DFT results

vacancy-ordered double perovskite Cs2SnCl6 (Fm-3m) | GW (G0W0 from PBE) | calculated Eg 5.3 eV; vs observed: optical gap = 4.53 eV (powder, diffuse reflectance)
RbO4I (#216) | PBE0 | calculated Eg 4.6 eV
CsPb2Cl5 (#140) | SCAN | calculated Eg 4.1 eV; vs observed: optical gap = 4.27 eV (tetragonal layered, optical absorption)
Mg3ZnO4 (#123) | TPSS | calculated Eg 2.9 eV
Sc3Al2N5 (#166) | PBE | calculated Eg 0.3 eV
AuAg9In2 (Cmmm), at 3 GPa | LDA | calculated Eg 0.0 eV
W2Rh2C (#166), -2.25% equibiaxial strain in (0001) | PBEsol | calculated Eg 0.0 eV
MnFeNi6 (#123) | BLYP | calculated Eg 0.0 eV
ScSn2BiO6 (#38) | HSE06 | calculated Eg 0.0 eV
C36 NbCo2 (#194), pressure: 20 GPa | PBEsol | calculated Eg 0.0 eV; vs observed: NbCo2 (MgCu2 type, Fd-3m) at ambient pressure: band gap = 0 eV (a metal, no gap)
WMoSi4 (#12), applied [001]–[010] shear of +4.5% | PBEsol | calculated Eg 0.0 eV
HfW2TiO8 (#65), +1% [001] uniaxial strain, lateral dimensions fixed | PBEsol | calculated Eg 0.0 eV
iron(II) selenide (#194), ε_[1-100] = +0.75%, uniaxial | PBEsol | calculated Eg 0.0 eV
HfVSi4 (#38), pressure: 5 GPa | PBE | calculated Eg 0.0 eV
rhodium aluminide (#221), in the RhIn lattice | SCAN | calculated Eg 0.0 eV
InBAlN3 (#156) | PBEsol | calculated Eg 0.9 eV
Zr2SiGe (#31), -3% equibiaxial strain in (001) | r2SCAN | calculated Eg 0.0 eV
Ga3AlB2N6 (#8), pressure: 10 GPa | HSE06@PBE | calculated Eg 4.3 eV
lithium iodide (#225), pressure: 1 GPa | PBEsol | calculated Eg 4.3 eV; vs observed: LiI (Fm-3m) at ambient pressure: band gap = 5.9 eV
PbS (Fm-3m), on the lattice of PbSe | B3LYP | calculated Eg 1.8 eV; vs observed: unstrained PbS (Fm-3m): band gap = 0.4 eV (298 K)
brookite TiO2 (Pbca), -3% uniaxial strain along [001] | TPSS | calculated Eg 2.4 eV; vs observed: unstrained TiO2 (brookite, Pbca): band gap = 3.0 eV
wurtzite zinc sulphide | HSE03 | calculated Eg 3.3 eV; vs observed: band gap = 3.91 eV (2H, 2 K, gap at Gamma)
Zn4TeSSe2 (#156), +2% equibiaxial strain in (0001) | HSE06@PBE | calculated Eg 1.3 eV
Ga4Se3S (#156), applied [11-20]–[0001] shear of +1.2% | HSE06@PBE | calculated Eg 1.7 eV
CdZnGa4O8 (#216), (110) plane strained biaxially by -3.6%, remaining dimensions unchanged | HSE06@PBE | calculated Eg 4.0 eV
CoNi3Ge2Si2 (#99), +1.6% [001] uniaxial strain, lateral dimensions fixed | PBEsol | calculated Eg 0.0 eV
Cd4SeS3 (#215) | SCAN | calculated Eg 1.3 eV
Li2RhAlO4 (#164) | AM05 | calculated Eg 1.2 eV
La2In (#194), (0001) plane strained biaxially by +3%, remaining dimensions unchanged | PBEsol | calculated Eg 0.0 eV
IrNbS (#31) | PBE | calculated Eg 0.4 eV
Zr2GeSiO8 (#82), (110) plane strained biaxially by +3%, remaining dimensions unchanged | HSE06@PBE | calculated Eg 5.6 eV
Sn5S2Se2Te (#166) | PBEsol | calculated Eg 0.0 eV